Calculated properties

1. RhGeAs (Pmn21), (110) surface: RPBE E_ads(H) from RPBE -0.11 eV
2. K1 N7 P4 (Pmn2_1): r2SCAN V/N 11.7 A^3/atom
3. Cs2 I6 Na1 Rh1 (Fm-3m): HSE06 theoretical band gap E_g 1.42 eV
4. Si: the Si(001) surface with 4 Cl and 2 Si added, structure 0bda2c: r2SCAN E − E_start -2.06 eV
5. Cl7 Pb2 Tl1 (C2/m): r2SCAN with spin-orbit coupling r²SCAN spin-splitting energy ΔE at the VBM 0.000 meV, r2SCAN Rashba coefficient α_R at the valence band maximum 0.00 eV Å, r2SCAN spin splitting at the conduction band minimum 0.000 meV, α_R (CBM, r2SCAN) 0.00 eV Å, valley splitting energy at the top of the valence band with the r2SCAN meta-GGA 0.000 meV
6. Ge4 Mo3 Sc2 (Pnma): r2SCAN V/N 16.5 A^3/atom
7. BaSi7N10 (Pc): DD-r2SCANH with spin-orbit coupling difference between the lowest direct and fundamental band gaps (E_dir − E_g) in DD-r2SCANH 0.23 eV
8. MgZn2CdSe4/Ga3InAs4 heterostructure with a cation-first interface and +1% strain in Ga3InAs4: HSE06 with PBE spin-orbit shift and PBE potential alignment (remark: positive if it keeps its carrier in the second material) valence-band offset ΔE_v 1.53 eV, ΔE_CB 0.0255 eV
9. La3Zr2N6 (I4/mmm): r2SCAN heat of formation -1.54 eV per atom
10. Al1 Ir2 La2 (C2/c): r2SCAN heat of formation -0.88 eV per atom
11. beryllium-doped BAs with a dopant concentration of 10^18.8 cm⁻³, grown at 900 °C and anion share 0.5: VASP (PBEsol with hybrid band edges) log10 of the hole concentration in cm⁻³ 18.80, acceptor ionisation energy 0.0474 eV, decimal logarithm of the solubility in atoms per cubic centimetre 19.22, chemical-potential supersaturation -0.199 eV
12. arsenic-doped ZnTe with a dopant concentration of 10^19.9 cm⁻³, grown at 1000 °C and anion share 0.2: our DFT code (r2SCAN) log10 of the hole concentration in cm⁻³ 19.90, decimal logarithm of the solubility in atoms per cubic centimetre 20.50, chemical-potential supersaturation -0.361 eV
13. Co1 Gd3 Ni1 (C2/m): r2SCAN net spin moment 4.47 μB/atom [lab value: net moment 4.42 μB/atom (in a field of 70 kOe, at 5 K, by magnetisation measurements, on a polycrystal)]
14. Bi1 Ca1 Pd1 (F-43m): r2SCAN+rVV10 V/N 25.2 A^3/atom
15. CsOs4P3 (P4/mmm): PBE net spin moment 0.00 μB/atom
16. As1 Pd1 Pt1 (P-62m), (11-21) surface plane: PET-MAD, on a structure that it relaxed and DFT didn't hydrogen adatom adsorption energy E_ad predicted by an ML potential on its own relaxed structure -0.42 eV, sulfur adatom adsorption energy E_ad predicted by an ML potential on its own relaxed structure -0.93 eV, E_ads(H) − E_ads(S) (MLIP relaxation and energies) 0.51 eV
17. CsSrH3 (Pm-3m): HSE06 theoretical band gap E_g 3.85 eV
18. Al1 Ir6 Rh1 (Fm-3m): r2SCAN heat of formation -0.24 eV per atom
19. full-Heusler YPd2Sn: r2SCAN net spin moment 0.00 μB/atom
20. As1 Cu1 Se2 (Pnma): r2SCAN+rVV10 net spin moment 0.00 μB/atom
21. LiRaPt2Al2 (Cmmm): r2SCAN+rVV10 V/N 21.2 A^3/atom
22. Ga4 Sr1 (I4/mmm), (110) surface plane: r2SCAN surface energy per unit area 0.79 J m⁻²
23. Ca1 Pt1 (Pm-3m): r2SCAN+rVV10 net spin moment 0.00 μB/atom
24. sodium-doped SnSe with a dopant concentration of 10^18.8 cm⁻³, grown at 400 °C and anion share 1: our DFT code (r2SCAN) (remark: in holes, at the solubility limit) log₁₀(doping limit/cm⁻³) 20.19